DFT results

Measurements on unstrained HgSe (F-43m) find a highest zone-centre phonon of 133 cm⁻¹ (90 K, Raman scattering). When zinc-blende HgSe [F-43m] (+2.4% biaxial strain in the (111) plane, other dimensions held) is calculated with DFT (PBEsol) (remark: without LO-TO splitting), the top zone-centre optical mode is 114 cm-1. When 19H-silicon carbide [P3m1] (+4.5% strain applied along the [0001] axis) is calculated with DFT (PBEsol), the uniaxial stress (+ tensile, − compressive) is 21.94 GPa. When IrIn2 [Fddd] (+1.6% biaxial strain in the (010) plane, other dimensions held) is calculated with SevenNet-0 (machine-learned potential), the strain energy Es is 6.145 meV atom⁻¹ and the average in-plane stress (tensile positive) is 2.997 GPa. We ran MACE-MPA-0 (machine-learned potential) on CuGaTi2Se6 [P4/mmm] (remark: without LO-TO splitting) and found that its top zone-centre optical mode is 233 cm-1. We ran DFT (PBE) on tetragonal aluminum tantalate (AlTaO₄) [I4₁md] (-1.5% equibiaxial strain in (001)) and found that its strain perpendicular to the (001) plane is 0.987 %. When trigonal GeSi₂ [P3m1] (-1% strain applied along the [0001] axis) is calculated with DFT (PBEsol), the min. optical phonon freq. at Γ (imag. as negative) is 69.32 cm-1. We ran HSE06@PBE on monoclinic AlGa₂InO₆ [Cm] and found that its calculated energy band gap is 3.70 eV. We ran DFT (PBEsol) on CdFeSTe [Pmmm] and found that its DOS within ~0.4 eV of EF is 0.905 states/eV per atom and its max. atomic spin moment ms is 2.943 μB.